Calculated properties

Task: estimate the LDA result for 2H-lead(II) iodide.
Answer: calculated energy gap 1.9 eV
Experiment gives it a band gap of 2.55 eV (2H, single crystal, 4.5 K, extrapolated from n = 2, 3 exciton lines, E perpendicular to c, exciton series limit).

Q: What does PBE give for ordered Ba0.5Sr0.5CuO2 in Amm2 (ε_[100] = +0.8%, uniaxial)?
A: The calculated energy gap is 0.0 eV.

Task: estimate the rev-vdW-DF2 result for PtBrCl in Cc.
Answer: calculated energy gap 0.7 eV

Task: estimate the r2SCAN result for InBP2 in P-4m2.
Answer: calculated energy gap 0.3 eV

Task: estimate the PBEsol result for LiMn3Fe2O8 in R3m.
Answer: calculated energy gap 0.0 eV

Task: estimate the HSE06@PBE result for a two-dimensional (2D) nanosheet of Tl3Ga3S2Se4.
Answer: calculated energy gap 2.0 eV

Task: estimate the PBE result for CoPdSi2 in P21 (+2% biaxial strain parallel to (001)).
Answer: calculated energy gap 0.0 eV

Task: estimate the r2SCAN result for InAl2P2As in Imm2.
Answer: calculated energy gap 1.7 eV

Q: What does r²SCAN0 give for ScSbSeTe2 in P21/m?
A: The calculated energy gap is 2.0 eV.

Q: What does HSEsol give for Mg2HgSeTe2 in P3m1 (in the Cd2HgSeTe2 lattice)?
A: The calculated energy gap is 1.2 eV.

Task: estimate the rev-vdW-DF2 result for BaSnHf2O6 in P4/mmm.
Answer: calculated energy gap 2.8 eV

Task: estimate the HSE06@PBE result for Ga2AlN3 in Imm2.
Answer: calculated energy gap 3.6 eV
In the lab, Ga2AlN3 (alloy, P63mc) shows a band gap of 4.09 eV (film, photoluminescence peak).

Q: What does HSE06 give for ordered Na0.5Cs0.5Cl0.5I0.5 in P4/mmm?
A: The calculated energy gap is 4.5 eV.

Task: estimate the PBE result for ZrV2W3 in Cmmm (on the lattice of TaV2W3).
Answer: calculated energy gap 0.0 eV

Q: What does r2SCAN give for ordered TiVSi1.5Ge0.5 in Pm (ε_[010] = +1%, uniaxial)?
A: The calculated energy gap is 0.0 eV.

Task: estimate the r2SCAN result for PbBi5 in P-62m (at 6 GPa).
Answer: calculated energy gap 0.0 eV

Q: What does LDA give for trigonal Se in P3221 (+1.6% biaxial strain in the (0001) plane)?
A: The calculated energy gap is 0.4 eV.
In experiments on unstrained Se (P3121), the band gap is 1.89 eV (300 K).

Q: What does PBE0@PBE give for YAgSTe in Pmm2 (+2% biaxial strain parallel to (001))?
A: The calculated energy gap is 1.6 eV.

Task: estimate the HSE06 result for ScBSb2 in Pmma (on the lattice of AlBSb2).
Answer: calculated energy gap 0.0 eV

Q: What does HSE06 give for TiSiC2 in P-4m2?
A: The calculated energy gap is 1.6 eV.

Q: What does PBEsol give for La3YSc4O12 in Im-3m?
A: The calculated energy gap is 2.6 eV.

Q: What does LDA give for ordered PbS0.5Se0.5 in P4/mmm?
A: The calculated energy gap is 0.2 eV.
As measured, PbS0.5Se0.5 (alloy, Fm-3m) has a band gap of 0.33 eV (300 K).

Q: What does LDA give for CdSnSbCl in Amm2?
A: The calculated energy gap is 0.0 eV.

Task: estimate the PBE result for magnesium hydride (MgH2) in Pa-3.
Answer: calculated energy gap 2.7 eV